First-principles data

monoclinic HfZr$_6$RuN$_8$ (P2/m) by PET-OMat-S (machine-learned potential) → volume 11.8 Å³ per atom
orthorhombic CSi$_7$ (Amm2) by PBE → density of states within about 0.2 eV of the Fermi level 0.092 states/eV per atom
α-WO$_3$ (P4/nmm) by PBEsol (remark: doubtful: it includes the strain energy of another functional's geometry) → formation energy -2.16 eV per atom; vs measured: WO3 (P21/c): formation enthalpy -819.4 kJ/mol
Ti3C2Ge (P63/mmc) by rSCAN → density of states within about 0.4 eV of the Fermi level 0.306 states/eV per atom
Mg5ZnO6 (P-6m2) by PBE → volume 11.4 Å³ per atom
rhombohedral MnS (R$\bar{3}$m) by r2SCAN → largest spin moment on one atom 4.344 μB; vs measured: MnS (α, Fm-3m): ordered moment 5 μB (for Mn, low temperature, neutron diffraction)
Zr3TiO8 (Pmm2) by r2SCAN0 → calculated smallest direct gap 5.460 eV
hexagonal Zr$_4$GeAlC$_2$ (P$\bar{6}$m2) by PBE → formation energy -0.79 eV per atom
monoclinic Mg$_3$CdGe$_4$O$_8$ (Pm) by r2SCAN+rVV10 (remark: doubtful: it includes the strain energy of another functional's geometry) → formation energy -1.73 eV per atom
tetragonal KNi$_2$Se$_2$ (I4/mmm), at 1.5 GPa by PBE → lattice constant a 3.933 Å, lattice constant c 12.82 Å, density 5.266 g/cm³, mean distance to the nearest neighbour 2.570 Å; vs measured: KNi2Se2 (I4/mmm) at ambient pressure: a = 3.909, c = 13.412 Å (300 K, diffraction)
AlB3N4 (C2/m), +1% biaxial strain in the (001) plane by AM05 → electron effective mass 0.80 electron masses
orthorhombic TlSbSn$_2$O$_6$ (Amm2) by PBEsol → calculated smallest direct gap 1.298 eV